Calculated properties

SevenNet-l3i5 (machine-learned potential) predicts that Na2Te in #129 has a V/N of 30.4 Å³ per atom. When Na2Te (Fm-3m) is measured, the volume is 32.42 Å³/atom (diffraction).
r2SCAN gives BaSr2ZrAl2O9 in #164 a calculated E_gap of 0.00 eV.
HSE06 predicts that BeZnSeTe in #25 (+1.2% uniaxial strain along [001]) has a calculated minimum vertical band gap of 2.314 eV.
HSE03 gives Sn2Ge3Se6 in #5 a V/N of 26.2 Å³ per atom.
r2SCAN gives Mn3Ir in #221 a V/N of 15.0 Å³ per atom.
PBEsol gives SrZrO3 in R3c a formation enthalpy of -3.37 eV atom⁻¹. Experiment gives SrZrO3 (Pnma) a formation enthalpy of -1778.2 kJ/mol (298 K).
OFR2 predicts that BaNi2Si2 in #12 has a density of states within about 0.2 eV of the Fermi energy of 0.389 states/eV per atom.
r2SCAN predicts that LaAuSe2 in #58 (-1.5% biaxial strain in the (010) plane) has a lowest Γ-point phonon frequency excluding acoustic modes (imaginary reported as negative) of 14.91 cm^-1.
HSE06 predicts that In2TeS in Pmn21 (remark: doubtful: the k-points may have missed a band edge, or a crossing of bands) has a calculated E_gap of 1.32 eV.
r2SCAN predicts that ZnO in F-43m has a calculated E_gap of 1.13 eV. In the lab, it shows a band gap of 3.27 eV (zinc blende).
LAK predicts that Ta2WVC4 in #65 (remark: doubtful: it includes the strain energy of another functional's geometry) has a formation enthalpy of -0.37 eV atom⁻¹.
HSE06 predicts that La4O4TeS in #65 (-0.8% biaxial strain in the (100) plane) has a calculated E_gap of 3.29 eV.
PBEsol predicts that HfPtGa in P-6m2 has a V/N of 16.4 Å³ per atom.
r2SCAN predicts that Sn6SiGe5 in #8 has a mean interatomic distance between germanium and its 4 nearest neighbouring atoms of 2.592 Å and a mean interatomic distance between silicon and its 4 nearest neighbouring atoms of 2.515 Å.
HSE06 gives NiPdIn4 in #123 a formation enthalpy of -0.37 eV atom⁻¹.
rVV10 gives ordered BBr0.5I2.5 in #6 (at 4 GPa) a calculated E_gap of 1.92 eV.
HSE06 gives BaTiF6 in #166 (-1.2% uniaxial strain along [11-20]) a calculated E_gap of 6.71 eV.
LDA gives Ti2PdAg in Fm-3m a density of states within about 0.2 eV of the Fermi energy of 1.682 states/eV per atom, an average v_F of 2.261 10⁵ m/s and a largest local magnetic moment (spin contribution) of 0.000 μ_B.
PBEsol predicts that Mo2RuAg in #99 has an elastic stiffness constant C44 of 79.73 GPa, an intraband plasma frequency ω_p (isotropic average) of 3.727 eV, a free-carrier plasma energy in the ab plane of 3.945 eV, a c-axis Drude plasma frequency of 3.247 eV, a direction-averaged resistivity scaling figure of merit (ρ_0λ) of 12.00 10⁻¹⁶ Ω m² and an in-plane ρλ product of 10.52 10⁻¹⁶ Ω m².
PBEsol gives YAgGe in #186 (remark: doubtful) an electrical resistivity at 300 K of 40.8 uOhm cm.
Stillinger-Weber (force field) predicts that ordered Hg0.5Cd0.5Se in #8 (on the lattice of HgCdS2) (remark: without LO-TO splitting) has a highest-frequency Γ mode without LO–TO splitting of 272 cm^-1.
HISS predicts that Ge6SiC in R3m (+1% uniaxial strain along [0001], other dimensions held) has a density of states within about 0.2 eV of the Fermi energy of 0.039 states/eV per atom, a strain energy of 1.419 meV per atom and a longitudinal stress in uniaxial tension (+) or compression (−) of 2.297 GPa.
AM05 gives L12 Mn3Ge a density of states within about 0.2 eV of the Fermi energy of 1.216 states/eV per atom, an average v_F of 1.412 10⁵ m/s, a spin polarization around the Fermi energy of -52.64 % and a largest local magnetic moment (spin contribution) of 2.382 μ_B. When it is measured, the ordered moment is 0.87 μB (powder, for Mn, saturation magnetisation per Mn).
PET-OMAD-S (machine-learned potential) predicts that BaLaRh2Ge2 in #99 has a lowest Γ-point phonon frequency excluding acoustic modes (imaginary reported as negative) of 74.99 cm^-1.
vdW-DF2 gives SnZnSe2 in #160 (at 4 GPa) a lowest Γ-point phonon frequency excluding acoustic modes (imaginary reported as negative) of 31.51 cm^-1.
PBEsol+D3 gives ordered Mg0.5Zn0.5S in #122 a calculated E_gap of 2.96 eV.
BEEF-vdW gives wurtzite CdSe (+1% uniaxial strain along [1-100]) a calculated minimum vertical band gap of 0.517 eV. As measured, unstrained CdSe (hexagonal, P63mc) has a band gap of 1.7 eV.
MACE-MPA-0 (machine-learned potential) gives TiPt6Pd in #123 (-2% biaxial strain in the (001) plane) a strain energy of 9.969 meV per atom and a half-trace of the in-plane stress tensor (compression negative) of -5.468 GPa.
PBEsol predicts that Pt2AgCu in P4mm has a density of states within about 0.2 eV of the Fermi energy of 0.840 states/eV per atom, an average v_F of 4.121 10⁵ m/s, a G_H of 68.42 GPa, an E_Hill of 184.5 GPa, an elastic stiffness constant C11 of 331.2 GPa and an elastic stiffness constant C12 of 124.8 GPa.
r2SCAN predicts that ordered C2Si0.5Ge2.5 in #8 has a mean distance between the carbon site and the 4 closest atoms of 1.869 Å.
r²SCAN+SOC gives InSnI3 in #12 a formation enthalpy of -0.65 eV atom⁻¹.
PBEsol predicts that Ca4AgZn in #123 (remark: without LO-TO splitting) has a highest-frequency Γ mode without LO–TO splitting of 178 cm^-1.